[HSE06] orthorhombic SrBaO₄ in #65: computed Eg = 4.13 eV
[PBEsol] Cr3CAs in Cmcm, (110) surface, 8.4 Å film (remark: not the ground state; doubtful): net spin moment = 0.35 μ_B/atom
[HSE06] tetragonal Ga₉AgY₂ in #123, neutral point defect V_{Ga} (site 1 of 4), 24-atom supercell, elemental reference states (remark: doubtful: it includes the strain energy of another functional's geometry): E_f = 0.28 eV
[PBEsol] rhombohedral Sc₂PBi(11-20) surface in #166, slab thickness = 5.7 Å: surface energy σ = 1.33 J/m²
[PET-MAD-S 1.6 (machine-learned potential)] orthorhombic GeSiC₃ in #44: E_form = 0.54 eV/atom
[rVV10] monoclinic CaP₂O₄H₄ in #15, point defect F_{O} (2-fold site), on 1 of 16 sublattice sites (remark: doubtful): computed largest spacing between adjacent energy levels near the Fermi level = 2.115 eV
[PBEsol] hexagonal Mo₃CsS₃ in #176, point defect Ru_{Mo}, on 1 of 12 sublattice sites: substitutional energy = 1.49 eV
[r2SCAN] monoclinic cesium tin chloride(001) surface in #14, slab thickness = 15.3 Å: VBM depth below vacuum = 5.97 eV [expt.: CsSnCl3 (Pm-3m): ionisation energy 6.44 eV (film, UPS aligned with DFT DOS)]